DFT (PBEsol) gives an ordered Hf0.5Ti0.5Ag(110) slab (P4mm) (7.1 Å film) a calculated E_gap of 0.00 eV.
HSE06 hybrid DFT predicts that a slab cut parallel to the (110) plane of MnBiO4 (about 8 Å thick (on the ordered crystal's own axes), with Se for the outermost O) has a calculated E_gap of 0.00 eV.
v2-sregTM predicts that the (100) surface of HfZr2Ga2 (P4/mbm) (10.8 Å film) has a calculated E_gap of 0.00 eV.
HISS predicts that a (10-10) film of Y3NiIn5 (about 13 Å thick (on the ordered crystal's own axes), with Tl for the outermost In) has a calculated E_gap of 0.00 eV.
DFT (PBEsol) predicts that a sheet of SbNbSe4 (C2/m) (2 layers) has a calculated E_gap of 0.00 eV.
r2SCAN meta-GGA gives a La3Zn2Al(110) slab (P4/mmm) (7.8 Å film) a calculated E_gap of 0.00 eV.
HSE06 hybrid DFT gives a Sc2SiS(11-20) slab (R-3m) (9.2 Å film) a calculated E_gap of 0.00 eV.
HISS+SOC predicts that the (11-20) surface of LiLuTe2 (R-3m) (6.3 Å film) has a calculated E_gap of 1.67 eV.
In experiments on bulk SnS (orthorhombic distorted rocksalt), the band gap is 1.1 eV. HSE06 hybrid DFT predicts that the (001) surface of SnS (P4/nmm) (11.5 Å film) has a calculated E_gap of 1.43 eV.
HSE06 hybrid DFT predicts that a Ba2Al(10-10) slab (P-62m) (15.2 Å film) has a calculated E_gap of 0.00 eV.
DFT (PBEsol) gives Rh4NiPt3Ge4 (P-43m) a calculated E_gap of 0.00 eV.
In experiments on bulk Ca2CdAs2 (Cmc21), the band gap is 1.0 eV (UV/vis absorption). HSE06 hybrid DFT predicts that a Ca2CdAs2(010) slab (Cmc2_1) (16.2 Å film) has a calculated E_gap of 1.19 eV.
HSE06 hybrid DFT gives CsLi2BiBr6 (R-3) a calculated E_gap of 4.22 eV.
N12 predicts that a Ca2AsH(001) slab (P4/nmm) (8.1 Å film) has a calculated E_gap of 1.47 eV.
PBEsol0 predicts that NaAgInGaTe4 (I-4) has a calculated E_gap of 1.52 eV.
HSE06 hybrid DFT predicts that a slab cut parallel to the (100) plane of ordered W0.75Mo0.25C (about 7 Å thick ({11-20} on the underlying hexagonal axes), with Cr for the outermost Mo) has a calculated E_gap of 0.00 eV.
HSE06 hybrid DFT predicts that the (111) surface of Ti3Te (Pm-3m) (7.1 Å film) has a calculated E_gap of 0.00 eV.
HSE12 gives Ba3CaO4 (Pm-3m) a calculated E_gap of 3.85 eV.
r2SCAN meta-GGA gives CaAl2Si2-type BaMg2As2 a calculated E_gap of 1.44 eV.
HSE06 hybrid DFT gives YPS (P4/nmm) a calculated E_gap of 0.00 eV.
HSE03 predicts that PdPtNi4B2 (Pm) has a calculated E_gap of 0.00 eV.
HSE06+D3(BJ) gives a two-dimensional crystal of ordered Hf0.25Zr0.75S2 (P2/m) (2 layers) a calculated E_gap of 1.94 eV.
HSE12s gives a Ta3NbV(100) slab (C2/m) (6.6 Å film) a calculated E_gap of 0.00 eV.
HSE06 hybrid DFT gives a HgP2(100) slab (P4_32_12) (7.9 Å film) a calculated E_gap of 0.15 eV.
OFR2 predicts that MgNi2In4 (R-3m) has a calculated E_gap of 0.00 eV.
evGW@r2SCAN gives Li3Al2GaO6 (Cm) a calculated E_gap of 4.89 eV.
HSE06 hybrid DFT gives a two-dimensional crystal of MnCr2O8 (P-3) (2 layers) a calculated E_gap of 2.90 eV.
HSE06 hybrid DFT predicts that a Ba2Au(100) slab (I4/mcm) (15.7 Å film) has a calculated E_gap of 0.00 eV.
HSE06 hybrid DFT predicts that a KCuTe(11-20) slab (P-6m2) (19.7 Å film) has a calculated E_gap of 1.77 eV.
DFT-LDA gives an AuCu2(110) slab (I4/mmm) (10.8 Å film) a calculated E_gap of 0.00 eV.
HSE12s gives InSnBr3 (R-3) a calculated E_gap of 2.37 eV.
r2SCAN meta-GGA gives a Ta2WO6(001) slab (P4_2/mnm) (4.2 Å film) a calculated E_gap of 0.00 eV.